Simulation summary

Formula  Symmetry  System  lab value  Functional  Remark  Result
Pt2CuAl5  Pm  +1.5% (010) biaxial strain  -  PBEsol  -  volume 14.6 Å³/atom
RuBi2  Pnnm  -  -  LAK  -  volume 25.8 Å³/atom
Mg2TiMnO6  P4/mmm  -  -  PBEsol  not the ground state  largest spin moment on one atom 2.568 μB
B8NAs4Sb3  P3m1  -  -  PET-OMAD-S (machine-learned potential)  -  volume 14.3 Å³/atom
Cs4BiTaCl12  P-3m1  -  -  HSEsol  -  calculated smallest direct gap 2.368 eV
LaNdBi2  R-3m  -3% (0001) biaxial strain  -  PBE  doubtful  density of states within about 0.2 eV of the Fermi level 0.945 states/eV per atom; spin polarisation near the Fermi level 71.47 %
InAlN2  P3m1  10 GPa  -  PET-MAD-S 1.6 (machine-learned potential)  -  volume 12.2 Å³/atom
AgTlZn2H6  P4/mmm  5 GPa  -  LDA  -  density of states within about 0.2 eV of the Fermi level 0.098 states/eV per atom
hexagonal CrSi2  -  -  bulk modulus 172 GPa (single crystal)  PBE  -  bulk modulus 196 GPa
TiAgPt2  P4/mmm  -  -  PET-OMat-S (machine-learned potential)  -  volume 15.9 Å³/atom
FeNiPBr  P3m1  -  -  PBEsol  -  density 6.563 g/cm³; mean distance to the nearest neighbour 2.320 Å; lattice constant a 3.272 Å; lattice constant c 6.149 Å; mean distance from the P site to its 6 nearest neighbours 2.239 Å
1T-SnSe2  P-3m1  +2.25% strain applied along the [11-20] axis  -  r²SCAN+rVV10  -  energy relative to the unstrained cell 3.795 meV/atom; uniaxial stress, positive in tension 2.051 GPa